C14H20N2NiO8S2 (P-1): theory against experiment

Volume: calculated: r2SCAN+rVV10 9.11 Å³/atom | lab: 9.72 Å³/atom (296 K, diffraction)